Computed values

DFT-r2SCAN run on MnPdNi6 (#187) finished: volume = 11.5 Å3/atom
DFT-HSE06 run on ludlamite H8Fe3P2O12 finished: volume = 9.1 Å3/atom [observed: volume = 8.92 Å³/atom (4 K, diffraction)]
DFT-HSE06 run on L21 Ni2CuSn, uniaxial [110] strain of +2% finished: volume = 13.0 Å3/atom [observed: unstrained Ni2CuSn (Fm-3m): volume = 13.05 Å³/atom (diffraction)]
rVV10 run on CClF3 (#36), under 4.5 GPa finished: volume = 12.6 Å3/atom
DFT-HSE06 run on MgTiCl6 (#148) finished: volume = 23.2 Å3/atom
PET-OMAD-S+D3(BJ) (machine-learned potential) run on Sr2GeO4 (#70), uniaxial [100] strain of -0.8% finished: volume = 15.4 Å3/atom
DFT-PBEsol run on YNi3Al2 (#65) finished: volume = 14.5 Å3/atom
r2SCAN+rVV10 run on Ba4Ir2AuZn (P-6m2) finished: volume = 37.0 Å3/atom